DFT results

With PBEsol, we obtain for SbTe2Y3 (C2/m, No. 12) a net magnetization of 0.0 μB per atom.
In experiments on Sr4Ti3O10 (I4/mmm), the band gap is 3.39 eV (film, 49.3 nm, in the basal plane, ellipsometry and reflectivity). Calculations on Sr4Ti3O10 (I4/mmm) with G0W0 with spin-orbit coupling yield a theoretical band-gap energy of 3.7 eV.
Calculations on Ga2MgRu (Cmcm, No. 63) with r2SCAN yield a D_calc of 6.81 g/cc, an energy relative to the most stable decomposition products of 72 meV per atom, a cohesive energy (E_coh) of 3.72 eV atom⁻¹ and a N(EF) of 0.28 per eV per atom.
Calculations on the (20-21) surface of SrPd3Zn2 (P6/mmm) with r2SCAN yield a surface energy γ of 1.2 J/m2.
With r2SCAN, we obtain for BLaNi4 (P6/mmm, No. 191) an incompressibility of 155 GPa.
Calculations on Bi3Sc4Se (Cmmm, No. 65) with r²SCAN+rVV10 yield a modulus of rigidity of 42 GPa and a Young's modulus of elasticity of 105 GPa.
Calculations on CO5Y2 (Cmcm, No. 63) with r2SCAN yield a D_calc of 4.62 g/cc, an energy relative to the most stable decomposition products of 32 meV per atom and a cohesive energy (E_coh) of 6.82 eV atom⁻¹.
With r2SCAN, we obtain for a (20-23)-oriented surface of InN3Zr4 (P63/mmc, No. 194) a surface energy γ of 1.9 J/m2.
Calculations on MoO32Si7Sr16 (P1, No. 1) with r²SCAN0 yield a D_calc of 4.66 g/cc and an energy relative to the most stable decomposition products of 24 meV per atom.
Experimentally, CuSn (P63/mmc) has a volume of 19.33 Å³/atom (diffraction). With r²SCAN+rVV10, we obtain for CuSn (P213, No. 198) an atomic volume of 18 Å³ per atom.
With r²SCAN+rVV10, we obtain for a (011)-oriented surface of AlCu2La2 (Immm, No. 71) a surface energy γ of 1.1 J/m2.
With r²SCAN+rVV10, we obtain for molybdenite (MoS2) (P63/mmc, No. 194) a theoretical band-gap energy of 1.0 eV.